PdPt2F9 in C2, No. 5, (11-2) surface, terminated by PtF2 over F, from the bulk band edges by DFT-HSE06 → IP 8.78 eV
ScIn(PO4)2 in I-4m2, No. 119, (310) surface, terminated by O (out of InPO2) over O, O, ScP and O, from the bulk band edges by DFT-r2SCAN → IP 8.48 eV
Cs2Fe(SO4)2·6H2O in P21/c, No. 14, (10-2) surface, terminated by a half layer of H over a half layer of H and H, from the bulk band edges by DFT-HSE06 → IP 4.78 eV
alpha-germanium selenide in Pnma, No. 62, (100) surface, terminated by Ge over Se, from the bulk band edges by DFT-HSE06 → IP 4.98 eV [experiment: ionisation energy 5.12 eV (orthorhombic layered, (100) face, UPS)]
CoTiWO6 in P-31c, No. 163, (2-1-14) surface, terminated by a half layer of O over O, a half layer of O and CoTiW, from the bulk band edges by r2SCAN+U → IP 8.09 eV
BiGaTeO6 in P312, (10-10) surface, ending in BiO2 over Te, from the bulk band edges by DFT-r2SCAN → IP 5.90 eV
LiInNb3Cl9 in P-1, No. 2, (001) surface, terminated by Cl over In and Cl, from the bulk band edges by DFT-HSE06 → IP 4.97 eV
Rb2Cu2TiS4 in P42/mcm, No. 132, (100) surface, terminated by a half layer of Cu over Rb, from the bulk band edges by DFT-r2SCAN → IP 3.71 eV
Ba2TiSe4 in P21/m, No. 11, (10-1) surface, terminated by Ba over Se, from the bulk band edges by r2SCAN+rVV10 → IP 4.51 eV
baddeleyite-type TiO2 in P21/c, (100) surface, ending in O over Ti, from the bulk band edges by DFT-r2SCAN → IP 7.99 eV [experiment: TiO2 (anatase, I41/amd): ionisation energy 7.3 eV (valence band maximum relative to vacuum)]
Zn2AlO2N in Cmc21, (310) surface, ending in ZnO over ZnAlON, from the bulk band edges by DFT-r2SCAN → IP 6.36 eV
glaserite-type K3HoV2O8, (0001) surface, terminated by a half layer of K over O, from the bulk band edges by DFT-r2SCAN (remark: 4f levels left out) → IP 6.40 eV